Simulation summary

Q: What does DFT (LDA) give for NiAs-type CrAs?
A: The magnetic moment is 1.05 μ_B/atom.
Experiment gives CrAs (zincblende, F-43m) a saturation moment per atom of 1.5 μB (film, 300 K, epitaxial on GaAs(001), field in plane, SQUID magnetometry).

Task: estimate the PBE+U result for Ga6Co6Eu [P6/mmm, no. 191].
Answer: magnetic moment 0.28 μ_B/atom

Q: What does DFT-PBEsol give for VNbTi2O8 [C2/m, no. 12]?
A: The magnetic moment is 0.17 μ_B/atom.

Task: estimate the DFT-PBE result for FeNi [R-3m, no. 166] (+0.8% biaxial strain in the (0001) plane).
Answer: magnetic moment 1.63 μ_B/atom
Measurements on unstrained FeNi (alloy, Fm-3m) find a saturation moment per atom of 1.64 μB (magnetic induction).

Q: What does PBE+U give for CsRbMnHgF6 [I-4m2]?
A: The magnetic moment is 0.50 μ_B/atom.

Task: estimate the DFT-PBEsol result for MnFePtPd [Cmmm] (on the lattice of MnFePtNi).
Answer: magnetic moment 1.49 μ_B/atom

Q: What does MS2 give for L10 CoPt [P4/mmm]?
A: The magnetic moment is 1.10 μ_B/atom.
In experiments on CoPt (P4/mmm), the net moment is 1.2 μB/atom.

Task: estimate the DFT-HSE06 result for GdPtBi [F-43m].
Answer: magnetic moment 2.34 μ_B/atom
Experimentally, it has a saturation moment per atom of 2.167 μB (single crystal, in a saturating field, 1.4 K, high-field magnetisation).